Computed values

## LiAg3 in I4/mmm, (001)-plane biaxial strain: +0.5%
DFT (PBEsol) results
N(E) within ~0.2 eV of EF: 0.290 states/eV per atom
mean Fermi speed: 10.81 10⁵ m/s
E(ε) − E(0): 0.210 meV per atom
average in-plane stress (tensile positive): 0.426 GPa

## BaSrNb2O6 in P4/mmm
DFT (PBEsol) results
N(E) within ~0.2 eV of EF: 0.253 states/eV per atom

## ordered W0.5Mo0.5 in Cmmm
DFT (PBE) results
N(E) within ~0.2 eV of EF: 0.547 states/eV per atom
mean Fermi speed: 7.615 10⁵ m/s

## rutile niobium dioxide in P4_2/mnm
AM05 results
N(E) within ~0.2 eV of EF: 0.511 states/eV per atom

## MoReSe4 in R3m, constrained to the MoReS4 lattice
rev-vdW-DF2 results
N(E) within ~0.2 eV of EF: 0.452 states/eV per atom

## TlIn2 in P6/mmm, constrained to the TlBi2 lattice
revPBE results
N(E) within ~0.2 eV of EF: 0.567 states/eV per atom
mean Fermi speed: 8.596 10⁵ m/s

## B2 TaRu in Pm-3m
DFT (PBEsol) results
N(E) within ~0.2 eV of EF: 1.535 states/eV per atom
mean Fermi speed: 3.480 10⁵ m/s

## Cu2ZnSnO4 in P4mm
r2SCAN meta-GGA results
N(E) within ~0.2 eV of EF: 0.254 states/eV per atom

## ordered ZnSe0.5Te0.5 in P-6m2
r2SCAN meta-GGA results
N(E) within ~0.2 eV of EF: 0.185 states/eV per atom
mean Fermi speed: 4.884 10⁵ m/s

## MnPtAs in F-43m
DFT (PBEsol) results
N(E) within ~0.2 eV of EF: 0.284 states/eV per atom
mean Fermi speed: 6.199 10⁵ m/s
spin polarization P close to the Fermi level: 77.19 %
maximum site-projected spin moment: 3.708 μ_B

## Au2PbP2 in Cmcm, (001)-plane biaxial strain: -0.75%
DFT (PBEsol) results
N(E) within ~0.2 eV of EF: 0.328 states/eV per atom
E(ε) − E(0): 1.362 meV per atom
average in-plane stress (tensile positive): -1.389 GPa

## face-centered cubic silver
DFT-LDA results
N(E) within ~0.2 eV of EF: 0.251 states/eV per atom
mean Fermi speed: 14.71 10⁵ m/s
Voigt–Reuss–Hill shear modulus: 44.26 GPa
isotropic Young's modulus in the Voigt–Reuss–Hill (VRH) scheme: 121.1 GPa
elastic stiffness coefficient c11: 177.8 GPa
elastic stiffness coefficient c12: 139.8 GPa
observed: shear modulus 30.3 GPa (293 K, isotropic aggregate), Young's modulus 78 GPa (approximate), C11 122.2 GPa (fcc, single crystal, 298 K, adiabatic), C12 97.3 GPa

## HfV2O6 in C222
r2SCAN meta-GGA results
N(E) within ~0.2 eV of EF: 0.179 states/eV per atom
spin polarization P close to the Fermi level: 100 %
maximum site-projected spin moment: 0.999 μ_B

## ordered Ba0.75Ca0.25 in Pm-3m
DFT (PBE) results
remark: doubtful
N(E) within ~0.2 eV of EF: 1.859 states/eV per atom
mean Fermi speed: 1.870 10⁵ m/s

## Mn6PbGeC2 in P4/mmm
DFT (PBE) results
remark: doubtful: the average over energy may be far from the value at the Fermi level itself, and can even change the other way
N(E) within ~0.2 eV of EF: 0.818 states/eV per atom
spin polarization P close to the Fermi level: -43.65 %

## ordered Sn0.5Ge0.1Si0.4 in R3m, (11-20)-plane biaxial strain: +2%
DFT (PBE) results
N(E) within ~0.2 eV of EF: 0.192 states/eV per atom

## Ni2Cu3 in I4/mmm
DFT (PBE) results
remark: doubtful
N(E) within ~0.2 eV of EF: 0.817 states/eV per atom

## Sr2CrHfO6 in Fm-3m
r²SCAN+rVV10 results
N(E) within ~0.2 eV of EF: 0.397 states/eV per atom
spin polarization P close to the Fermi level: 100 %
maximum site-projected spin moment: 2.062 μ_B

## CaCu5-type LaCo5, (11-20)-plane biaxial strain: +0.8%
DFT (PBEsol) results
N(E) within ~0.2 eV of EF: 1.568 states/eV per atom
spin polarization P close to the Fermi level: -79.80 %
maximum site-projected spin moment: 1.452 μ_B
E(ε) − E(0): 0.617 meV per atom
average in-plane stress (tensile positive): 1.200 GPa
observed: unstrained LaCo5 (P6/mmm): ordered moment 1.6 μB (for Co, 293 K, time-of-flight neutron powder diffraction)

## ZrSnTe in P4/nmm
DFT-LDA results
remark: doubtful
N(E) within ~0.2 eV of EF: 0.247 states/eV per atom

## Fe2Co3Ni3 in Pmmm, uniaxial strain ε = +2.4% along [100]
DFT (PBEsol) results
N(E) within ~0.2 eV of EF: 0.866 states/eV per atom
spin polarization P close to the Fermi level: -62.07 %
maximum site-projected spin moment: 2.687 μ_B

## ZrNbHf2Si4 in Pmmm, constrained to the ZrNbMo2Si4 lattice
DFT (PBE) results
N(E) within ~0.2 eV of EF: 0.501 states/eV per atom

## MnFeP2S6 in C2, uniaxial strain ε = +2.25% along [010]
rev-vdW-DF2 results
N(E) within ~0.2 eV of EF: 0.697 states/eV per atom
spin polarization P close to the Fermi level: -7.46 %
maximum site-projected spin moment: 3.918 μ_B
E(ε) − E(0): 2.090 meV per atom
uniaxial normal stress (compression negative): 1.713 GPa

## YPtCu4 in F-43m
DFT (PBE) results
N(E) within ~0.2 eV of EF: 0.649 states/eV per atom

## PdNiGe2 in Pmn21, +0.5% uniaxial strain along [001]
DFT-LDA results
N(E) within ~0.2 eV of EF: 0.337 states/eV per atom

## TaMoGe2Si2 in Amm2
DFT (PBE) results
N(E) within ~0.2 eV of EF: 0.294 states/eV per atom

## CuFeOSe in P3m1
r2SCAN meta-GGA results
remark: not the ground state
N(E) within ~0.2 eV of EF: 0.460 states/eV per atom
mean Fermi speed: 2.513 10⁵ m/s
spin polarization P close to the Fermi level: -47.12 %
maximum site-projected spin moment: 3.448 μ_B

## Ta2S5 in Cmmm, at p = 4.5 GPa
DFT-LDA results
N(E) within ~0.2 eV of EF: 0.546 states/eV per atom

## TaWZr2Si4 in Pmmm, at p = 2.5 GPa
RPBE results
N(E) within ~0.2 eV of EF: 0.558 states/eV per atom

## NbZrSiO6 in P3m1
WC results
N(E) within ~0.2 eV of EF: 0.632 states/eV per atom

## MgCu2-type BaPd2
r²SCAN+rVV10 results
remark: doubtful
N(E) within ~0.2 eV of EF: 0.166 states/eV per atom

## NbW in Pm-3m
revPBE results
N(E) within ~0.2 eV of EF: 0.632 states/eV per atom
mean Fermi speed: 7.651 10⁵ m/s